First-principles data

HISS gives MnFeNiGa (F-43m) a magnetic moment per atom of 1.6 Bohr magnetons per atom. Experiment gives MnFeNiGa (F-43m) a saturation moment per atom of 0.8625 μB (5 K, SQUID magnetometry).